Simulation summary

GaAlNAs (space group R3m), (11-20) surface, 7.1 Å film | DFT-LDA | calculated energy band gap: 0.8 eV
sulvanite-type Cu₃TaS₄ | rSCAN | calculated energy band gap: 2.1 eV [experiment: band gap = 2.83 eV (powder, optical spectroscopy)]
TiNb₂TaO₈ (space group Pm, #6) | r2SCAN meta-GGA | calculated energy band gap: 0.0 eV
CsCl-type CsI (space group Pm3̄m, #221), (110) slab, film thickness 19.1 Å | PBE0@PBE | calculated energy band gap: 5.2 eV [experiment: CsI (B2 (CsCl type), Pm-3m): band gap = 6.4 eV (at zero pressure)]
HfZrSn₂Te₈, isolated sheet | r2SCAN meta-GGA | calculated energy band gap: 0.0 eV
KNaGeF₆ (space group F4̄3m, #216) | HSE06@PBE | calculated energy band gap: 8.0 eV
BN (space group Fmm2, #42), isolated sheet, layer number N = 1 | r2SCAN meta-GGA | calculated energy band gap: 5.2 eV [experiment: BN (hexagonal, P63/mmc): band gap = 5.9 eV (monolayer, 298 K, approximate value)]
Rb₂Sn₂Cl₅Br (space group Cmmm, #65) | PBE0 | calculated energy band gap: 1.9 eV
CuPt-ordered InGaP₂ (space group R3m, #160), (112̄0) slab, film thickness 8.1 Å | PBE0@PBE | calculated energy band gap: 2.7 eV [experiment: bulk InGaP2 (CuPt-ordered, R3m): band gap = 1.8 eV (298 K, spontaneously ordered sample, approximate value)]
BaSrCl₄ (space group P4/mmm, #123) | HSE06 hybrid DFT | calculated energy band gap: 6.5 eV
Sr₄AlGaTa₂O₁₂ (space group P4/m, #83) | HSE06@PBE | calculated energy band gap: 4.9 eV
SbVSe₄ (space group Imma, #74), (110) slab, film thickness 10.3 Å | DFT (PBEsol) | calculated energy band gap: 0.0 eV
ScInAl₂O₆ (space group R3, #146) | DFT (PBE) | calculated energy band gap: 3.2 eV
AcOBr (space group P4/nmm, #129) | PBE0 | calculated energy band gap: 6.2 eV
IrNiSi₂ (space group Pmn2₁, #31), (010) slab, film thickness 10.5 Å | DFT (PBE) | calculated energy band gap: 0.0 eV
HgZnSSe (space group P3m1, #156), (112̄0) slab, film thickness 10.1 Å | r²SCAN+D4 | calculated energy band gap: 1.4 eV